DFT results

formula & space group & system & theory & result & measured \\
\hline
tetragonal ordered Mg0.5Cd0.5Se & P-4m2, tetragonal & - & G₀W₀@r2SCAN (with r2SCAN's spin-orbit coupling added) & calculated direct bandgap E_g,dir (G0W0 with SOC) 2.91 eV; calculated difference between the direct and fundamental band gaps (G0W0+SOC) 0.00 eV & - \\
orthorhombic BaPtBi & Pnma, orthorhombic & (210) facet & r2SCAN+rVV10 & work function Φ 2.99 eV & - \\
Ti3Cr2Ge3 & P63/mcm & - & PBEsol & magnetization M 0.00 μ_B/atom & - \\
CsMn4Cl9 & I41/a & - & r2SCAN+U+rVV10 & ρ_calc 3.23 g/cm^3; energy relative to competing phases -1 meV per atom & density 3.22 g/cm³ (X-ray density) \\
tetragonal CrCd4Zn3Sn8Sb16 & I-4, tetragonal & - & r2SCAN+rVV10 & maximum local magnetic moment 3.62 μB; saturation magnetization 0.04 T; unsigned degree of spin polarisation at E_F 100 %; energy change from FM to the most stable non-FM ordering 16 meV per magnetic atom & - \\
TlInS2-II & R-3m & - & r2SCAN+rVV10 & atomic volume 23.8 Å³/atom & volume 23.39 Å³/atom (diffraction) \\
orthorhombic Ga3SiCN3 & Pmn2_1, orthorhombic & (120) facet & r2SCAN+rVV10 & specific surface energy 2.24 J m-2 & - \\
monoclinic Mn24ZrSi7O32F16 & Cm, monoclinic & - & r2SCAN+U & ρ_calc 4.11 g/cm^3; energy relative to competing phases 21 meV per atom & - \\
orthorhombic Ta3SiTe6 & Pnma, orthorhombic & - & r2SCAN+rVV10 & atomic volume 26.0 Å³/atom & - \\
trigonal La9Ni2In3 & P-3m1, trigonal & - & r2SCAN & ρ_calc 6.41 g/cm^3; energy relative to competing phases 82 meV per atom; cohesive energy per atom 4.05 eV per atom; N(E_F) 1.09 per eV per atom & - \\
tetragonal Ti4VGe3 & I4/mcm, tetragonal & (101) facet & r2SCAN & specific surface energy 1.88 J m-2 & - \\
tetragonal Ca2Ge7O16 & P-4b2, tetragonal & - & HSE06 & magnetization M 0.00 μ_B/atom & - \\
CIPS (CIPS) & Cc, monoclinic & - & r2SCAN+rVV10 & ρ_calc 3.42 g/cm^3; energy relative to competing phases 1 meV per atom; cohesive energy per atom 3.67 eV per atom & - \\
orthorhombic Ce2FeO5 & Pnma, orthorhombic & - & r2SCAN+U & B_0 147 GPa & - \\
hexagonal Cr47SiC48 & P-62m, hexagonal & - & PBEsol & heat of formation -0.10 eV per atom & - \\
orthorhombic LiMg2Ag2 & Cmcm, orthorhombic & (100) facet & r2SCAN & work function Φ 3.89 eV & - \\